DFT results

According to PBEsol, Co<sub>2</sub>Ni<sub>3</sub>Al<sub>2</sub> in C2/m, #12 has a lattice parameter a of 7.609 Å, a lattice constant b of 3.634 Å, a cell length c of 5.748 Å, a density ρ of 7.430 g/cm^3, an average nearest-neighbour interatomic distance of 2.396 Å and an angle β between the conventional lattice vectors a and c of 101.9 °.
According to r2SCAN, nitrogen-site oxygen (O<sub>N</sub>) in La<sub>6</sub>In<sub>2</sub>N in Fm-3m, #225 (sublattice concentration 1/4) has a lattice parameter a of 10.29 Å, a doped-site bond distance d<sub>avg</sub>, averaged over the 6 nearest neighbours of 2.531 Å and a ΔV<sub>atom</sub>/V<sub>atom</sub> of -0.230 %.
At the HSE06 level, HgZn<sub>3</sub>S<sub>3</sub>Se in R3m, #160 shows a lattice parameter a of 3.965 Å and a cell length c of 78.18 Å.
According to HSE06, monoclinic ordered In0.2Ga0.2Al0.6As in Cm has a lattice parameter a of 13.50 Å, a lattice constant b of 4.075 Å, a cell length c of 9.988 Å, a density ρ of 4.442 g/cm^3, an average nearest-neighbour interatomic distance of 2.473 Å and an angle β between the conventional lattice vectors a and c of 119.5 °.
At the r2SCAN level, Ta substituting for Ti in C40 TiSi2 in P6222 (11.1% Ta) shows a lattice parameter a of 4.716 Å, a cell length c of 6.557 Å, a doped-site bond distance d<sub>avg</sub>, averaged over the 10 nearest neighbours of 2.686 Å and a ΔV<sub>atom</sub>/V<sub>atom</sub> of 0.340 %.
According to rev-vdW-DF2, 1T-CrTe2 in P-3m1 has a lattice parameter a of 3.789 Å and a cell length c of 6.079 Å. In experiments on it, a = 3.788, c = 6.103 Å (powder X-ray diffraction).
At the r2SCAN level, Zr5Al2Sb in Fmmm shows a lattice parameter a of 10.38 Å, a lattice constant b of 10.38 Å and a cell length c of 12.58 Å.
According to r2SCAN, titanium-site niobium (Nb<sub>Ti</sub>) (site 1 of 3) in Ti<sub>5</sub>RuFe<sub>4</sub> in P4/mmm, #123 (sublattice concentration 1/20) has a lattice parameter a of 2.973 Å, a cell length c of 14.85 Å, a doped-site bond distance d<sub>avg</sub>, averaged over the 8 nearest neighbours of 2.574 Å and a ΔV<sub>atom</sub>/V<sub>atom</sub> of 0.484 %.